1. CsHg₅Cl₁₁ (C2/m): G0W0 from r2SCAN, before the exciton calculated Eg (G0W0, no excitonic correction) 4.96 eV
2. La2ZnO2I4 (P-4m2): r2SCAN+D4 density ρ 5.41 g/cc, signed distance to the hull of all other phases (positive above) 3 meV atom⁻¹
3. Na₂WO₄ (C2/c): HSE calculated energy band gap 5.47 eV
4. PdPo₃Te₂ (P3̄m1): r²SCAN flat-surface absorptance averaged over the solar spectrum 19 %, plasmonic quality factor −ε1/ε2 at 532 nm 1.50, 532 nm reflectivity 78 %, visible light transmission (VLT) at 10 nm film thickness 22 %
5. LuZn₂Al₂ (I4/mmm): r²SCAN volume per atom 17.5 A^3/atom
6. Nb₃TcCo₂ (Fmm2): linear response in PBEsol electron-phonon coupling constant 0.72
7. Sc₂ZrO₅ (P1̄): r²SCAN static relative permittivity 21.5
8. SrCaAl₂Ge₂ (P6̄m2): isotropic Eliashberg theory in PBEsol superconducting Tc within the isotropic approximation to Eliashberg theory 0.6 K
9. defect chalcopyrite HgAl₂Se₄: HSE net magnetization 0.00 μB/atom
10. SrZn2P2 (P-3m1): a calculation of masses (PBEsol's bands fitted to HSE06's, without spin-orbit coupling) assured DOS mass md* for electrons from HSE06 1.23 m_e, limited conduction-band DOS effective mass from HSE06 1.23 m_e
11. Zn2B2O5 (Cm), gap: HSE06, wavelength: 589, thickness: 500: an independent-particle absorption spectrum (r2SCAN+rVV10, shifted to HSE06's gap) Abbe coefficient 61.9
12. Ti2Ir2ZnSn2 (P-4m2): an independent-particle absorption spectrum (r2SCAN, shifted to HSE06's gap) (remark: by direct transitions alone, 0.87 eV above the indirect gap) absorption onset (α = 1 μm⁻¹) 1.39 eV
13. Pd₆PbSe₂ (I4mm): r²SCAN volume per atom 18.2 A^3/atom
14. AgAl₂AsSe₂ (I4̄m2): r2SCAN+rVV10 electron large-polaron effective mass 0.205 m_e, effective mass of the large hole polaron 0.976 m_e, electron Fröhlich coupling constant α 0.31, Fröhlich polaron binding energy for electrons 11.5 meV, Fröhlich coupling constant for holes 0.64, large hole polaron binding energy 24.0 meV
15. Ag2ZnTeI2 (Pmn21): DD-RSH-CAM with spin-orbit coupling calculated DD-RSH-CAM direct–fundamental gap difference Eg,dir − Eg 0.00 eV
16. Tl₃InCl₄ (Pmm2): r2SCAN+rVV10 lowest zone-center optical phonon frequency 11 cm-1, frequency of the highest optical mode at the Γ point (LO–TO splitting included) 197 cm-1, average frequency of the IR-active modes 28 cm-1
17. Na₂Ca₂Ta₃O₁₀ (I4/mmm): r2SCAN+rVV10 minimum plasma energy over polarizations 0.03 eV, flat-surface absorptance averaged over the solar spectrum 72 %, plasmonic quality factor −ε1/ε2 at 633 nm 0.00, 633 nm reflectivity 5 %, visible light transmission (VLT) at 10 nm film thickness 96 %, polarization contrast in reflectance at 633 nm 12 points
18. Sr₂AlVO₆ (Fm3̄m): HSE calculated energy band gap 2.58 eV
19. RuSi₄P₄ (P1), share: 13: PBE0 with 13% exact exchange PBE0 gap (13% EXX) 2.17 eV; vs experimental value: optical gap 1.9 eV (at an unstated temperature, by diffuse reflectance)
20. GeF3 (P21): r²SCAN modulus of rigidity (G) 13 GPa, modulus of elasticity 30 GPa
21. Li₈Sr₂Cu₃N₅ (Cmmm): r²SCAN heat of formation -0.45 eV per atom
22. K₂CuNbSe₄ (Fddd): the Bethe-Salpeter equation (on r2SCAN's bands) BSE binding energy of the lowest singlet exciton 0.715 eV, singlet–triplet energy gap ΔEST 151.3 meV
23. PtTe (R-3m): vdW-DF-cx heat of formation -0.31 eV per atom
24. Na2TlInTe4 (I-42m): r2SCAN+rVV10 volume per atom 31.0 A^3/atom
25. YCoNiB₂ (I4̄m2): r²SCAN volume per atom 11.7 A^3/atom
26. LiPdCuH₂ (R3m): r²SCAN net magnetization 0.00 μB/atom
27. ScCuAl (P6̄2m): r²SCAN net magnetization 0.00 μB/atom
28. YAlGe (Cmcm): r²SCAN width of the hyperbolic energy window 0.00 eV, CIELAB chroma 2, CIE L* 77, a* (CIE 1976 L*a*b*) 2, b* value -1, minimum plasma energy over polarizations 3.35 eV
29. Nb₄MoTe₄ (I4/m): r²SCAN heat of formation -0.45 eV per atom
30. chalcopyrite LiGaTe₂: HSE calculated smallest direct gap 2.57 eV; vs experimental value: band gap 2.41 eV (chalcopyrite, single crystal, 298 K)
31. Lu₅Hg₂N₅ (I4/mmm): r2SCAN+rVV10 heat of formation -1.65 eV per atom
32. Y₂Al (Pnma): GGA-PBEsol density ρ 4.41 g/cc, electronic density of states at the Fermi level N(EF) 0.85 per eV per atom; vs experimental value: density 4.344 g/cm³ (X-ray density)